Simulation summary

Ga₄SSe₃ (space group Pmc2₁, no. 26) by r²SCAN+D3(BJ) → CBM effective mass 0.29 m_e
Y6NiSb2 (space group P-62m) by DFT (PBEsol) → unit-cell parameter a 8.205 Å, cell parameter along the c axis 3.989 Å
Cu₄LuO₈Y (space group I4̄, no. 82) by MACE-MPA-0 (machine-learned potential) → formation energy -1.83 eV/atom
O₇Sc₂V₂(010) (space group C2/m, no. 12), 4.4 Å thin film by r²SCAN+SOC → maximum spin magnetic moment on a single atom 0.985 μB, largest absolute orbital contribution to an atom's magnetic moment 0.010 μB
Sc2Se (space group P63/mmc), (10-10) surface, 9.2 Å film by DFT (PBEsol) → calculated band gap 0.00 eV
PdPt₂RhSc₄ (space group R3̄m, no. 166), zinc-for-platinum substitution, 1/8 substitution by DFT (PBEsol) → DOS within ~0.4 eV of E_F 0.603 states/eV per atom
Al₇As₈In (space group Pmm2, no. 25), neutral arsenic monovacancy (site 2 of 6), 32-atom host supercell by r²SCAN+rVV10 (remark: doubtful) → total spin moment per cell 1 μB
AgPd₇Se₂ (space group I4/mmm, no. 139), neutral palladium monovacancy (12-fold site), 30-atom host supercell by r²SCAN+D3(BJ)-ATM → DOS within ~0.4 eV of E_F 0.611 states/eV per atom
La₄STe₃(112̄0) (space group R3̄m, no. 166), 6.5 Å thin film by HSE06 hybrid DFT (remark: doubtful: it includes the strain energy of another functional's geometry) → specific surface energy 0.73 J m⁻²
aluminium monoselenide (AlSe) (space group R3̄m, no. 166) by DFT-LDA → calculated band gap 0.87 eV
NbMoWSSe5 (space group Cm) by r²SCAN+D3(BJ) → formation energy -0.84 eV/atom
Pb₂SeTe (space group Pmn2₁, no. 31) by HISS → calculated band gap 1.04 eV [experiment: PbSe0.5Te0.5 (alloy, Fm-3m): band gap = 0.3 eV (300 K, optical gap)]